Simulation summary

At the vdW-DF-C09 level, fluorite cadmium(II) fluoride (-3% strain applied along the [110] axis) shows an E_strain of 2.356 meV atom⁻¹ and a uniaxial stress σ (positive in tension) of -1.989 GPa. According to r2SCAN, L12 Cu3Ag [Pm-3m] (-1% biaxial strain in the (001) plane) has a theoretical E_g of 0.00 eV. According to HSE06, ordered PbZr0.5Ti0.5O3 [No. 123] (5 GPa, relaxed from P4/mmm) has a theoretical direct band gap of 3.353 eV. At the PBEsol level, Ba2SrTi3O9 [No. 35] ((010) in-plane biaxial strain of -3.6%) shows a distance from oxygen to the furthest atom in its first coordination sphere of 1.975 Å and an out-of-plane strain ε_⊥ for the (010) orientation of 2.258 %. According to SevenNet-0+D3(BJ) (machine-learned potential), BiIn2SbTe6 [No. 160] has a G_H of 9.15 GPa, a Young's modulus E in the Hill approximation of 25.57 GPa and a polycrystalline Poisson's ratio ν (Hill average) of 0.397. At the r2SCAN level, Cr6CoCu [P-6m2] (remark: doubtful: it includes the strain energy of another functional's geometry) shows an E_form of 0.55 eV atom⁻¹. Measurements on AlN (P63mc) find a volume of 10.43 Å³/atom (diffraction). At the PBEsol level, aluminum nitride shows an atomic volume of 10.5 A^3/atom. According to PBEsol, K2MnS2 [No. 72] (+0.8% strain applied along the [100] axis) has a distance from sulfur to the furthest atom in its first coordination sphere of 2.406 Å and an average transverse strain of -0.277 %.